DFT results

An O-on-N substitution (site 4 of 4) in Si2GeN4 in No. 11 (1 in 16) was studied in LDA, where its lattice parameter a equals 7.780 angstrom, its b equals 2.947 angstrom, its length of lattice vector c equals 7.899 angstrom, its ⟨d⟩ from the doped site to its 3 NNs equals 1.884 angstrom and its relative change in volume per atom equals 1.726 %.

In the lab, Ge0.8Si0.2 (diamond, random alloy, Fd-3m) shows a band gap of 0.85 eV (300 K). Ge4Si in C2/m was studied in GLLB-SC, where its calculated band-gap energy equals 0.54 eV.

Within r2SCAN, a neutral As-on-P antisite (site 1 of 4) in Ga4AlP4As in Cm (30-atom cell, from the pure elements) is found to have a defect formation energy of 0.19 eV.

Within r2SCAN, the (010) surface plane of orthorhombic NiTiSi in No. 62 (7.3 Å film) (remark: doubtful: it includes the strain energy of another functional's geometry) is found to have a γ_surf of 2.74 J m-2.

Within LDA, ordered Al0.5In0.5 in No. 123 (remark: doubtful: the cell and its end members may not have kept one structure) is found to have a ΔH_mix from the Fm-3m end members Al and In of 145.2 meV per atom.

A thin (110)-oriented layer of TaC (about 8 Å thick, with Zr for the outermost Ta) was studied in PBEsol, where its mean density of states in a window of roughly ±0.2 eV centred on EF equals 0.439 states/eV per atom.

When ZrO2 (phase not stated) is measured, the formation enthalpy is -3.7915 eV/atom (single crystal, 298.15 K, combustion calorimetry). Within MACE-MPA-0+D3(BJ) (machine-learned potential), ZrO2 in Pca21 is found to have an E_form of -3.58 eV atom⁻¹.

When TiO2 (anatase, I41/amd) is measured, the ionisation energy is 7.3 eV (valence band maximum relative to vacuum). The (110) surface plane of anatase TiO2 (6.7 Å film) was studied in PBE, where its IP equals 6.50 eV.

The (010) surface plane of ordered Mg0.75Zn0.25O in No. 12 (4.5 Å film) was studied in PBEsol, where its calculated Eg (direct) equals 0.670 eV.

Within HSE03, AlB2P2As in No. 44 is found to have a calculated Eg (direct) of 0.829 eV.

As measured, bulk NaNO2 (Imm2) has an optical gap of 3.14 eV (single crystal, 298 K, approximate, optical absorption edge). Within BLYP, the (010) surface of NaNO2 in Imm2 (8.1 Å film) is found to have a calculated Eg (direct) of 1.843 eV.

Within MACE-MPA-0 (machine-learned potential), Fe2BaS3 in No. 63 is found to have an E_form of -0.98 eV atom⁻¹.

A sheet of GeP in C2/m (2 layers) was studied in r2SCAN+rVV10 (remark: doubtful: it includes the strain energy of another functional's geometry), where its cleaving energy equals 0.68 J m-2.

A neutral Bi vacancy in maldonite (BiAu2) (24-atom cell, Au-rich) was studied in r2SCAN (remark: doubtful), where its defect formation energy equals 0.75 eV.

FeGa7Se8 in No. 8 (far pair) was studied in optB88-vdW (remark: doubtful: the moment doesn't fit the electron count, so bands are partly filled on this k-mesh), where its total spin moment ms of the cell equals 7.556 μ_B and its highest spin moment of any atom equals 3.143 μ_B.

Within vdW-DF-cx, an ultrathin sheet of TaNI in No. 156 (2 layers) is found to have a cleaving energy of 0.49 J m-2.

The (10-11) surface of KSbO3 in R-3 (18.2 Å film) was studied in PBE0, where its IP equals 6.30 eV.

Within PBEsol, a thin (010)-oriented layer of CaF2 (about 7 Å thick, with H for the outermost F) is found to have an IP of 5.71 eV.

Within r2SCAN+rVV10, the (010) surface of MoP2 in Cmc21 (22.3 Å film) is found to have an electron work function of 4.90 eV.

A neutral Zn vacancy in ZnCa2N2 in No. 139 (25-atom cell) was studied in LDA (remark: doubtful: the moment doesn't fit the electron count, so bands are partly filled on this k-mesh), where its total spin moment ms of the cell equals 1.469 μ_B and its highest spin moment of any atom equals 0.620 μ_B.

An ultrathin sheet of NiCoBr4 in No. 12 (2 layers) was studied in AM05, where its highest spin moment of any atom equals 2.409 μ_B.

A neutral Sn vacancy (next to 4 S and 2 Se) in a sheet of SnSSe (27-atom cell) was studied in HSE06 (remark: doubtful), where its IP equals 6.81 eV.

Within r2SCAN, Pt6NiCoSi8 in No. 8 is found to have a volume per atom of 14.2 Å^3/atom.

Within r2SCAN, Zr3SnO8 in I-42m is found to have a calculated band-gap energy of 4.46 eV.

MnP-type MoAs in Pnma was studied in PBE, where its lattice parameter a equals 6.051 angstrom, its b equals 3.381 angstrom, its length of lattice vector c equals 6.433 angstrom, its density ρ equals 8.623 g/cm³, its mean nearest-neighbour distance equals 2.550 angstrom and its min. internuclear distance equals 2.550 angstrom.

Within PBEsol, Ga3InAl2As2N4 in No. 1 (remark: doubtful) is found to have a mean clamped-ion dielectric constant of 8.951 and a long-wavelength refractive index n∞ averaged over polarisation directions of 2.992.

Within HSE06, Se substituting for Cl in a sheet of VOCl (25% Se) is found to have a total spin moment ms of the cell of 7 μ_B and a highest spin moment of any atom of 1.852 μ_B.

In the lab, Ga2O3 (C2/m) shows an electron affinity of 4 eV. The (0001) surface of α-Ga2O3 in R-3c (6.7 Å film) was studied in LDA, where its E_vac − E_CBM equals 4.25 eV.

Within PET-OMat-S+D3(BJ) (machine-learned potential), the (100) surface of orthorhombic MgSiN2 in Pna21 (5.3 Å film) is found to have a γ_surf of 2.16 J m-2.

Within r2SCAN, a neutral Zn vacancy (site 2 of 3) in ordered Mg0.4Zn0.6O in No. 8 (30-atom cell) is found to have a total spin moment ms of the cell of 2 μ_B and a highest spin moment of any atom of 0.297 μ_B.

Within HSE06, the (010) surface plane of ordered Sn0.5Ge0.5N in No. 46 (7.8 Å film) is found to have an E_vac − E_CBM of 3.10 eV.

SnGa4O8 in No. 12 was studied in PBE0@PBE, where its calculated largest Eg near the Fermi energy equals 4.656 eV and its calculated highest occupied to lowest unoccupied eigenvalue gap equals 4.656 eV.